[PBEsol] cubic In2Sc6O in Fm-3m: density of states within about 0.4 eV of the Fermi energy = 1.015 states/eV per atom
[r²SCAN+rVV10] iron metagermanate clinopyroxene in C2/c, (001) facet, 5.0 Å film: magnetic moment per atom = 0.80 Bohr magnetons per atom
[PBEsol+U] monoclinic TiSnO3 in P2_1/m, (010) facet, 7.5 Å film: calculated bandgap = 2.72 eV [experiment: bulk TiSnO3 (R-3): band gap 1.82 eV (powder, diffuse reflectance)]
[HSE06] TaPd in P4/nmm, Cd substituting for Pd, 1 in 16 (remark: doubtful: it includes the strain energy of another functional's geometry): substitutional energy = 1.84 eV